DFT results

Cd2ZnO3 (Imm2), (100) facet / DFT (r2SCAN) / ionisation energy: 5.75 eV
Ga4Si3P4N12 (P-43n), (110) surface / DFT (r2SCAN) / ionisation energy: 5.59 eV
NaLiTlSb (P4/nmm), (101) facet / DFT (r2SCAN) / ionisation energy: 3.59 eV
MgBeTe2 (I-42d), (102) facet / r2SCAN+rVV10 / ionisation energy: 5.76 eV
FeInO3 (Pnma), (121) facet / r2SCAN+U / ionisation energy: 6.45 eV
CaAs2O6 (P-31m), (10-11) facet / DFT (r2SCAN) / ionisation energy: 7.39 eV
LaGaGeO5 (P-1), (110) surface / DFT (r2SCAN) / ionisation energy: 6.61 eV
Tl2PdAs4Se8 (C2/c), (100) facet / r2SCAN+rVV10 / ionisation energy: 4.82 eV
Sr2CuO2Cl (R-3m), (10-14) facet / r2SCAN+rVV10 / ionisation energy: 3.70 eV
Rb2AsTe2 (C2/m), (110) facet / DFT (r2SCAN) / ionisation energy: 3.68 eV
Rb2WO3(TeO3) (R3m), (11-20) facet / DFT (r2SCAN) / ionisation energy: 6.40 eV
schafarzikite-type ZnSb2O4, (110) facet / DFT (r2SCAN) / ionisation energy: 6.35 eV
BaGeAs8O12F6 (P2/m), (001) facet / DFT (r2SCAN) / ionisation energy: 6.00 eV
LiCu5V2S8 (P-42m), (001) surface / DFT (r2SCAN) / ionisation energy: 3.61 eV
GaTeBr (Pnnm), (010) surface / r2SCAN+rVV10 / ionisation energy: 6.60 eV
Y2WO6 (P2/c), (013) surface / r2SCAN+rVV10 / ionisation energy: 6.61 eV
Cs2RbGaOS2 (P2_1/c), (010) facet / DFT (r2SCAN) / ionisation energy: 4.25 eV
MgSe (P6_3/mmc), (10-10) facet / r2SCAN+rVV10 / ionisation energy: 5.72 eV
CaNb2O6 (P-3), (01-11) surface / DFT (r2SCAN) / ionisation energy: 7.52 eV
gamma-WO3, (001) facet / DFT (r2SCAN) / ionisation energy: 8.12 eV
B2O3 (Pbcn), (110) surface / DFT (r2SCAN) / ionisation energy: 8.23 eV
Li4Cu2Te3 (P-3m1), (0001) facet / r2SCAN+D4 / ionisation energy: 4.92 eV
YOF (C2/c), (011) surface / DFT (r2SCAN) / ionisation energy: 6.02 eV
Cs2SnI6 (Fm-3m), (111) surface / DFT (r2SCAN) / ionisation energy: 5.94 eV [lab value: Cs2SnI6 (Fm-3m): ionisation energy 5.94 eV (powder, 300 K, UPS)]